| Compound | Symmetry | System | Theory | Remark | Result | observed |
|---|---|---|---|---|---|---|
| PbHfS$_{3}$ (lead hafnium sulfide) | No. 148 | - | DFT-r2SCAN | - | volume 25.2 Å³ per atom | PbHfS3 (Pnma): volume = 23.40 Å³/atom (diffraction) |
| TaNiGe (tantalum nickel germanide) | No. 189 | - | DFT-r2SCAN | doubtful: two programs disagree under PBEsol | extinction coefficient at 589 nm 2.564 | - |
| CsFeI$_{3}$ (cesium iron iodide) | No. 194 | spin polarization neglected | DFT-HSE06 | - | lattice constant a 8.123 Å; lattice constant c 6.706 Å; density 4.936 g/cm³; mean distance to the nearest neighbour 2.970 Å | - |
| In$_{3}$NSb$_{2}$ | No. 8 | - | DFT-HSE06 | doubtful: it includes the strain energy of another functional's geometry | energy of formation 0.26 eV per atom | - |
| Li$_{3}$SbTe$_{4}$ | No. 65 | - | DFT-r2SCAN | - | density of states within about 0.2 eV of the Fermi level 0.208 states/eV per atom | - |
| Ir$_{4}$CoAl$_{5}$ intermetallic | No. 123 | (001) biaxial strain, ε = +1.2% | DFT-r2SCAN | - | density of states within about 0.2 eV of the Fermi level 0.166 states/eV per atom; spin polarisation near the Fermi level 26.83 %; largest spin moment on one atom 0.795 μB; energy relative to the unstrained cell 4.880 meV/atom; mean in-plane stress, positive in tension 5.158 GPa | - |
| TaSi$_{6}$C$_{3}$Ge$_{4}$ | No. 160 | - | DFT-PBEsol | - | volume 16.3 Å³ per atom | - |
| C$_{13}$H$_{12}$Cl$_{2}$N$_{2}$OZn | No. 2 | - | HSE06+D3 | - | lattice constant a 8.013 Å; lattice constant b 9.217 Å; lattice constant c 10.88 Å; density 1.638 g/cm³; mean distance to the nearest neighbour 1.236 Å; shortest distance from O to its first shell of neighbours 1.330 Å | a = 7.996, b = 9.379, c = 11.06 Å (single crystal, 293 K, single-crystal X-ray diffraction, on the paper's own axes) |
| Cs$_{2}$GeCl$_{5}$Br | No. 107 | uniaxial ε_[001] = +3%, ε$_{⊥}$ = 0 | DFT-HSE06 | - | computed smallest direct gap 3.355 eV; energy relative to the unstrained cell 0.875 meV/atom; uniaxial stress, positive in tension 0.369 GPa | - |
| CoAgBi$_{6}$ intermetallic | No. 148 | - | DFT-HSE06 | - | volume 27.4 Å³ per atom | - |
| 1T-VTe2 | P-3m1 | no spin | RPA@PBEsol | doubtful: it includes the strain energy of another functional's geometry | energy relative to the ferromagnetic start -5.52 meV per V atom | - |
| TaV$_{2}$Ni$_{6}$Cd$_{3}$ intermetallic | No. 65 | - | BEEF-vdW | - | volume 14.3 Å³ per atom | - |
| AlBSb$_{2}$ | No. 160 | (10-10) biaxial strain, ε = +1.5% | DFT-r2SCAN | - | lattice constant c 41.02 Å; density 4.816 g/cm³; mean distance to the nearest neighbour 2.427 Å; shortest distance from Sb to its first shell of neighbours 2.299 Å; longest distance from Sb to its first shell of neighbours 2.717 Å; strain normal to the (10-10) plane -0.775 % | - |
| TiGa$_{2}$ intermetallic | No. 65 | under uniaxial strain of +1.2% in the [010] direction | DFT-r2SCAN | - | lattice constant a 3.846 Å; lattice constant b 12.29 Å; lattice constant c 3.944 Å; density 6.677 g/cm³; mean distance to the nearest neighbour 2.663 Å; shortest distance from Ti to its first shell of neighbours 2.677 Å | - |
| Al$_{4}$Co$_{4}$MoNbTi$_{2}$ | No. 8 | - | DFT-PBEsol | - | computed band gap 0.00 eV | - |
| Sc$_{5}$RuAu$_{4}$ intermetallic | No. 123 | - | DFT (LDA) | doubtful: it includes the strain energy of another functional's geometry | energy of formation -0.82 eV per atom | - |
| EuRh2 | Fd-3m | -3.6% biaxial strain in the (001) plane, other dimensions held | PBEsol+SOC | - | density of states within about 0.2 eV of the Fermi level 2.255 states/eV per atom; largest spin moment on one atom 6.343 μB; largest orbital moment on one atom, in size 0.645 μB | - |
| Zn$_{3}$Cd$_{3}$Se$_{5}$Te | No. 156 | - | PET-MAD-S 1.6 (machine-learned potential) | - | elastic constant C44 16.76 GPa; Poisson's ratio (Hill average) 0.326; longitudinal speed of sound in a polycrystal 3.763 km/s; transverse speed of sound in a polycrystal 1.913 km/s; elastic Debye temperature 213.6 K | - |
| C$_{6}$H$_{10}$F$_{6}$N$_{2}$Si | No. 13 | external pressure of 8 GPa | r²SCAN+D3(BJ) | - | computed smallest direct gap 4.159 eV | - |
| GaKGeO$_{4}$ | No. 82 | I-4-type order, 100% pairs of dissimilar atoms | CAM-B3LYP | - | computed band gap 8.61 eV | - |
| Co$_{4}$RhNi intermetallic | No. 187 | - | PET-OMat-S (machine-learned potential) | - | bulk modulus 169 GPa | - |
| Sr$_{2}$Si$_{3}$ (strontium silicide) | No. 63 | - | DFT-PBEsol | - | volume 23.9 Å³ per atom | - |
| ScBi$_{3}$Ru$_{2}$O$_{9}$ (scandium bismuth ruthenium oxide) | No. 12 | - | DFT-r2SCAN | - | volume 13.1 Å³ per atom | - |
| trilithium niobate | No. 121 | - | MACE-MPA-0+D3(BJ) (machine-learned potential) | - | energy of formation -2.53 eV per atom | - |
| MnNiGa2 | P4/mmm | - | DFT-PBEsol | - | density 8.575 g/cm³; mean distance to the nearest neighbour 2.520 Å; lattice constant a 2.714 Å; lattice constant c 6.655 Å; mean distance from the Ni site to its 12 nearest neighbours 2.572 Å | - |
| Zr$_{5}$CdPb$_{3}$ intermetallic | No. 193 | - | DFT-r2SCAN | - | lattice constant a 8.878 Å; lattice constant c 5.999 Å; density 9.652 g/cm³; mean distance to the nearest neighbour 2.966 Å; shortest distance from Cd to its first shell of neighbours 2.911 Å; longest distance from Cd to its first shell of neighbours 2.999 Å | - |
| Na3AlF6 | I4/mmm | at 5 GPa | DFT-PBEsol | - | mean electron mass 0.60 electron masses | - |
| Ga$_{4}$CO$_{4}$ | No. 36 | - | DFT-r2SCAN | - | volume 13.7 Å³ per atom | - |
| Cd$_{2}$B$_{2}$SiO$_{7}$ | No. 113 | - | DFT-r2SCAN | - | energy of formation -2.33 eV per atom | - |
| CoNiAl$_{2}$ intermetallic | No. 51 | (010) biaxial strain, ε = -1% | PET-OMat-S (machine-learned potential) | - | energy relative to the unstrained cell 1.351 meV/atom; mean in-plane stress, positive in tension -1.757 GPa | - |
| C$_{6}$H$_{6}$In$_{2}$F$_{2}$O$_{4}$ | No. 2 | external pressure of 1 GPa | rVV10 | - | computed smallest direct gap 3.218 eV | - |
| ordered Ba$_{0.5}$Ca$_{0.5}$ZnBi$_{2}$ | No. 74 | - | DFT-HSE06 | - | computed band gap 0.00 eV | - |